DFT results

Compound  Symmetry  Case  Functional  Remark  V/N [A^3/atom]  observed
Cd4SeTe3  Pm  -1% biaxial strain in the (001) plane  DFT-HSE06  -  33  -
Mg2ScWO6  C2/m  -  BEEF-vdW  -  11  -
VMoSi3Ge  Cm  -  DFT-HSE06  -  13  -
Mo4Cu  I4/m  -  DFT-PBEsol  -  15  -
SnSi5  I-4m2  +2.4% uniaxial strain along [110]  DFT-r2SCAN  -  22  -
CuSn4  Ccce  +2% uniaxial strain along [010]  PET-MAD-S 1.6 (machine-learned potential)  doubtful  25  -
RbScO2  P4/nmm  at 3 GPa  MS-B86bl  -  18  RbScO2 (P63/mmc) at ambient pressure: volume = 14.63 Å³/atom (diffraction)
Si2TeS3  C2  -  DFT-PBEsol  -  25  -
BaSrSe2O6  R-3  +1% uniaxial strain along [1-100]  MACE-MPA-0 (machine-learned potential)  -  19  -
BaPdCdGa  R3m  +2% uniaxial strain along [0001]  DFT-PBEsol  -  26  -
AuCd  P4/mmm  -  CHGNet 0.3.0 (machine-learned potential)  doubtful: it relaxed to a cell whose proportions differ from the given one's by over 8%  20  AuCd (Pm-3m): volume = 18.30 Å³/atom (diffraction)
SeAt  P-1  -  PET-MAD-S 1.6+D3(BJ) (machine-learned potential)  doubtful: it relaxed to a cell whose proportions differ from the given one's by over 8%  41  -